Computed values

Calculations on La3Au2Pb4 (C2/m, No. 12) with HSE06 yield a computed band gap E_g of 0.00 eV.
With HSE06, we obtain for Ti6C (P-31m) (on the lattice of Hf6C) a computed band gap E_g of 0.00 eV.
Calculations on Hf7Ga2O6 (C2/m, No. 12) with TM yield a computed band gap E_g of 0.00 eV.
Calculations on Co5AlSi4 (P4/mmm, No. 123) with OFR2 yield a computed band gap E_g of 0.00 eV.
With PBEsol0, we obtain for TiSn3SSe7 (P3m1, No. 156) a computed band gap E_g of 1.34 eV.
With r2SCAN+D3(BJ), we obtain for C16H4Cl4N4 (P-1, No. 2) (+1% (001) biaxial strain, out-of-plane dimension fixed) a computed band gap E_g of 1.76 eV.
With HSE06+D3, we obtain for Sb2Ga2SSe5 (Cm) (-0.75% uniaxial strain along [001]) a computed band gap E_g of 0.73 eV.
Calculations on ordered Zr0.5Ti0.5N (C2, No. 5) (biaxial ε_∥ = -4.5%, (010) plane) with r2SCAN yield a computed band gap E_g of 0.00 eV.
Calculations on MgTl2HfTe4 (P42/mcm) with r2SCAN yield a computed band gap E_g of 0.00 eV.
Calculations on Cs2SiF6 (Fm-3m) with HISS yield a computed band gap E_g of 10.47 eV.
Calculations on Zr3O (R-3c, No. 167) (uniaxially strained by +1.5% along [11-20]) with HSE06 yield a computed band gap E_g of 0.00 eV.
Calculations on UIrGa5 (P4/mmm, No. 123) (uniaxially strained by +1.5% along [100]) with HSE12+SOC yield a computed band gap E_g of 0.00 eV.
With DD-r2SCANH, we obtain for C14H4Se12 (P2_1, No. 4) a computed band gap E_g of 2.57 eV.
Calculations on Sn4SSe2Te (P2/m, No. 10) (at p = 1.5 GPa) with WC yield a computed band gap E_g of 0.00 eV.
With r2SCAN, we obtain for Ag2CoNiAl4 (P4mm, No. 99) (with the lattice vectors of Ru2CoNiAl4) a computed band gap E_g of 0.00 eV.
With LAK, we obtain for WNb3S7Te (Pm) a computed band gap E_g of 0.00 eV.
Calculations on TiPd2 (I4/mmm, No. 139) (uniaxially strained by -1.5% along [100]) with LDA yield a computed band gap E_g of 0.00 eV.
Calculations on La2CCl2 (P-3m1, No. 164) with r2SCAN+SOC yield a computed band gap E_g of 0.70 eV.
Calculations on hexagonal barium difluoride (at p = 12 GPa) with TPSSh yield a computed band gap E_g of 7.03 eV. In the lab, BaF2 (Fm-3m) at ambient pressure shows a band gap of 10.5 eV.
Calculations on SnS2 (P21/c) (-2% biaxial strain in the (100) plane) with HSE06+D3 yield a computed band gap E_g of 3.06 eV. Measurements on unstrained SnS2 (berndtite, P-3m1) find a band gap of 2.1 eV.
Calculations on Mg3SiO (Pm-3m, No. 221) with WC yield a computed band gap E_g of 0.00 eV.
Calculations on Ru4CuAl5 (P4/mmm, No. 123) (uniaxially strained by -3% along [100]) with TASK yield a computed band gap E_g of 0.00 eV.
Calculations on HfZr3Mo2Si4 (Cm) with HSE06 yield a computed band gap E_g of 0.00 eV.
Calculations on zinc-blende Si0.5Sn0.5 (biaxial ε_∥ = +0.75%, (111) plane) with evGW0@r2SCAN yield a computed band gap E_g of 0.95 eV.